Q: What does DFT-r2SCAN give for Li3LuBr6 in C2?
A: The G is 11 GPa and the Young's modulus E is 26 GPa.

Task: estimate the DFT-r2SCAN result for ScTi in P-6m2, #187.
Answer: G 37 GPa and Young's modulus E 95 GPa

Q: What does DFT-r2SCAN give for Zn3BeO4 in I-42m, #121?
A: The G is 61 GPa and the Young's modulus E is 164 GPa.

Task: estimate the DFT-r2SCAN result for diiron arsenide in P4/nmm, #129.
Answer: G 34 GPa and Young's modulus E 91 GPa

Task: estimate the DFT-r2SCAN result for Ca3Mg4Sn4 in Immm, #71.
Answer: G 31 GPa and Young's modulus E 76 GPa

Q: What does r2SCAN+rVV10 give for Y2ScN3 in P-3m1, #164?
A: The G is 137 GPa and the Young's modulus E is 329 GPa.

Q: What does r2SCAN+rVV10 give for Li3AgGe in R3m, #160?
A: The G is 24 GPa and the Young's modulus E is 62 GPa.

Task: estimate the DFT-PBEsol result for Ni3InSnSe2 in R-3m, #166.
Answer: G 39 GPa and Young's modulus E 102 GPa

Q: What does r2SCAN+rVV10 give for KSb2Se4 in P-1, #2?
A: The G is 9 GPa and the Young's modulus E is 25 GPa.

Q: What does DFT-r2SCAN give for clinohedrite (CaZnSiO4·H2O)?
A: The G is 46 GPa and the Young's modulus E is 120 GPa.

Q: What does r2SCAN+rVV10 give for neodymium metaphosphate in C222_1, #20?
A: The G is 30 GPa and the Young's modulus E is 80 GPa.

Q: What does DFT-r2SCAN give for HfSb in Cmcm, #63?
A: The G is 64 GPa and the Young's modulus E is 159 GPa.

Task: estimate the DFT-r2SCAN result for Cr3MnAl2 in P4/mmm, #123.
Answer: G 96 GPa and Young's modulus E 215 GPa

Q: What does r2SCAN+U give for cuprous chromite in P6_3/mmc, #194?
A: The G is 57 GPa and the Young's modulus E is 155 GPa.

Q: What does DFT-r2SCAN give for Sr-åkermanite (strontium magnesium disilicate) in P-42_1m, #113?
A: The G is 48 GPa and the Young's modulus E is 123 GPa.

Q: What does DFT-r2SCAN give for Sc2SeS2 in C2/m, #12?
A: The G is 39 GPa and the Young's modulus E is 97 GPa.

Q: What does DFT-r2SCAN give for CaScBi in P4/nmm?
A: The G is 30 GPa and the Young's modulus E is 74 GPa.

Task: estimate the DFT-r2SCAN result for CaCu7O12 in Im-3.
Answer: G 78 GPa and Young's modulus E 206 GPa

Task: estimate the r2SCAN+rVV10 result for Cd2TeS in I-42d.
Answer: G 15 GPa and Young's modulus E 41 GPa

Task: estimate the r2SCAN+rVV10 result for CsP3O8 in P-1, #2.
Answer: G 12 GPa and Young's modulus E 30 GPa

Task: estimate the r2SCAN+rVV10 result for AgZn2GaTe4 in Cm, #8.
Answer: G 20 GPa and Young's modulus E 52 GPa

Task: estimate the DFT-r2SCAN result for Ba5YO6 in C2/m.
Answer: G 42 GPa and Young's modulus E 107 GPa

Task: estimate the DFT-r2SCAN result for CaF2-type nickel disilicide.
Answer: G 58 GPa and Young's modulus E 156 GPa

Task: estimate the DFT-r2SCAN result for Hf3NiO in Cmcm, #63.
Answer: G 87 GPa and Young's modulus E 225 GPa

Task: estimate the r2SCAN+rVV10 result for CdBeTe2 in P-4m2, #115.
Answer: G 22 GPa and Young's modulus E 59 GPa

Q: What does r2SCAN+rVV10 give for TbScTe in P4/nmm, #129?
A: The G is 45 GPa and the Young's modulus E is 112 GPa.

Q: What does DFT-r2SCAN give for Tl2MgCl4 in I4/mmm, #139?
A: The G is 8 GPa and the Young's modulus E is 21 GPa.

Task: estimate the r2SCAN+rVV10 result for 2H-silver cobalt oxide in P6_3/mmc, #194.
Answer: G 58 GPa and Young's modulus E 158 GPa

Q: What does DFT-r2SCAN give for Mg2Si in Fm-3m?
A: The G is 51 GPa and the Young's modulus E is 119 GPa.
Experiment gives it a shear modulus of 47.6 GPa (single crystal, isotropic average of measured single-crystal elastic constants) and a Young's modulus of 120 GPa (antifluorite).

Q: What does DFT-r2SCAN give for HfTe4 in P2_1/m, #11?
A: The G is 13 GPa and the Young's modulus E is 30 GPa.

Task: estimate the r2SCAN+rVV10 result for Li2CdGe in Fm-3m, #225.
Answer: G 18 GPa and Young's modulus E 48 GPa

Task: estimate the DFT-r2SCAN result for Cu2ZnSiTe3S in Cm, #8.
Answer: G 30 GPa and Young's modulus E 77 GPa